| formula | symmetry | method | volume per atom [Å3/atom] | experimental value |
|---|---|---|---|---|
| ThTi2N4 | Pnma | DFT-r2SCAN | 11.8 | - |
| SrAgO2 | P4/mmm | DFT-r2SCAN | 14.8 | - |
| LiRuIn2 | Fm-3m | DFT-r2SCAN | 16.9 | volume = 16.69 Å³/atom (diffraction) |
| Cd3AsI3 | Amm2 | r2SCAN+rVV10 | 36.8 | - |
| Cu2WO4 | P2/c | r2SCAN+rVV10 | 12.1 | Cu2WO4 (P1): volume = 12.58 Å³/atom (diffraction) |
| Ca2RuH4 | I4/mmm | r2SCANh | 12.9 | - |
| Ba2CoFeO5 | Pma2 | DFT-r2SCAN | 14.4 | - |
| Mg3As2Cl12 | Cm | r2SCAN+rVV10 | 27.0 | - |
| BaMg4Si2 | P42/mnm | DFT-PBE | 23.9 | - |
| MnS2 | Pa-3 | DFT-PBE | 14.0 | - |
| Na2VBr2Cl2 | Cmmm | r2SCAN+U | 25.4 | - |
| LuCo3Si2 | P6/mmm | DFT-PBE | 13.3 | - |
| Ba3Fe4WO12 | P312 | r2SCAN+U | 17.7 | - |
| YGaO2 | R3m | r2SCANh | 17.1 | - |
| Sr2InTaO6 | C2/m | DFT-HSE06 | 13.4 | volume = 13.61 Å³/atom (diffraction) |
| Ca2FeNbO6 | P21/c | r2SCAN+U | 11.8 | - |
| VBr4 | Cmmm | r2SCAN+rVV10 | 27.7 | - |
| Tl4Mn3Se5 | Cm | r2SCAN+rVV10 | 27.7 | - |
| Cu2TiSn | Fm-3m | DFT-r2SCAN | 15.0 | - |
| PbS | I41/amd | r2SCAN+rVV10 | 25.9 | PbS (Fm-3m): volume = 25.86 Å³/atom (120 K, diffraction) |
| KLi2Be3P3 | P63/mmc | DFT-r2SCAN | 17.5 | - |
| LiRhBi3 | I23 | r2SCAN+D4 | 24.3 | - |
| Li3In | P63/mmc | DFT-PBE | 18.9 | - |
| CrV(BO3)2 | R-3 | r2SCAN+U | 8.8 | - |